Simulation summary

With r2SCAN, we obtain for L12 FePt3 (space group Pm-3m) (remark: not the ground state) a volume of 14.7 Å³ per atom. Experiment gives it a volume of 14.42 Å³/atom (diffraction). With r2SCAN, we obtain for Hf4Zr3Ti3Rh2 (space group R-3m) (1 + 1 superlattice) a volume of 19.5 Å³ per atom. Calculations on KNaNbCl2Br4 (space group Cm) (1 + 1 superlattice) with SevenNet-0 (machine-learned potential) yield a volume of 32.4 Å³ per atom. Calculations on Hf2Zr2RuRh3 (space group Amm2) (1 + 1 superlattice) with r2SCAN yield a volume of 17.7 Å³ per atom. With PBEsol, we obtain for In2Al2N3As (space group P3m1) a volume of 15.6 Å³ per atom. With PBEsol, we obtain for ZrRh (space group Cmmm) a volume of 17.2 Å³ per atom. Measurements on ZrRh (Pm-3m) find a volume of 17.24 Å³/atom (diffraction). With PBEsol, we obtain for HfMn2AsP (space group P4/mmm) (1 + 1 superlattice) a volume of 13.6 Å³ per atom. With TPSS, we obtain for NaAgCdS2 (space group P3m1) a volume of 22.1 Å³ per atom. With HSE06, we obtain for Mo2Ag2CuAl3 (space group P4mm) a volume of 15.2 Å³ per atom. Calculations on BaCuSi2 (space group Cmcm) with PBEsol yield a volume of 20.5 Å³ per atom. With r²SCAN+D3(BJ), we obtain for TiBrClI2 (space group Cmmm) (2 + 2 superlattice) a volume of 31.2 Å³ per atom. Calculations on quaternary Heusler MnFeCoGa (1 + 1 superlattice) with LAK yield a volume of 13.2 Å³ per atom. Calculations on CdAt2 (space group I-42d) with PET-MAD-S 1.6 (machine-learned potential) (remark: doubtful: it relaxed to a cell whose proportions differ from the given one's by over 8%) yield a volume of 43.7 Å³ per atom. With HSE06, we obtain for SrCaMgH6 (space group P3m1) (1 + 1 superlattice) a volume of 11.3 Å³ per atom. Calculations on Pd3Pt3Cu4 (space group P2/m) (1 + 1 superlattice) with HISS yield a volume of 13.9 Å³ per atom. With rev-vdW-DF2, we obtain for Ti4TeSSe6 (space group Pm) a volume of 22.5 Å³ per atom. Calculations on MoBO4 (space group I-4) with r2SCAN yield a volume of 14.1 Å³ per atom. Calculations on Ta8CuAuGa2 (space group P422) (1 + 1 superlattice) with MACE-MPA-0 (machine-learned potential) yield a volume of 17.0 Å³ per atom. With WC, we obtain for Rb2Sn2AsBi (space group P3m1) a volume of 36.5 Å³ per atom. With PET-OMat-S (machine-learned potential), we obtain for Ba8PbGeP2 (space group P4/mmm) (2 + 2 superlattice) a volume of 42.9 Å³ per atom. With HSE06, we obtain for RhAuCd2In2 (space group P4/mmm) (2 + 2 superlattice) a volume of 22.3 Å³ per atom. Calculations on TiIrRh (space group P2/c) (2 + 2 superlattice) with MACE-MPA-0 (machine-learned potential) yield a volume of 14.6 Å³ per atom. Calculations on HgP2 (space group P63/mmc) with PET-MAD-S 1.6 (machine-learned potential) yield a volume of 23.2 Å³ per atom. With PBEsol, we obtain for CuAl2-type Mo2B a volume of 11.9 Å³ per atom. Experiment gives Mo2B (I4/mcm) a volume of 12.15 Å³/atom (diffraction). Calculations on Fe4CoIr7 (space group Cmmm) with r2SCAN (remark: not the ground state; doubtful) yield a volume of 13.4 Å³ per atom. With PET-OMAD-S (machine-learned potential), we obtain for Mg2Cd4AlGa (space group C2/m) (2 + 2 superlattice) a volume of 20.1 Å³ per atom. With r2SCAN, we obtain for TiNbPd4Al2 (space group P-6m2) (1 + 1 superlattice) a volume of 15.9 Å³ per atom. Calculations on Nb2SnSiAs2 (space group P21/m) (2 + 2 superlattice) with PET-OMat-S (machine-learned potential) yield a volume of 18.2 Å³ per atom. Calculations on TaSeS (space group Cm) with r²SCAN+D3(BJ) yield a volume of 20.9 Å³ per atom. Calculations on BaAuGa (space group Pnma) with HISS yield a volume of 26.1 Å³ per atom. With GAM, we obtain for Zr6GeBi2 (space group P-6) (remark: doubtful: it relaxed to a cell whose proportions differ from the given one's by over 8%) a volume of 23.0 Å³ per atom. With MACE-MPA-0 (machine-learned potential), we obtain for LaRuGe (space group P4/nmm) a volume of 22.4 Å³ per atom.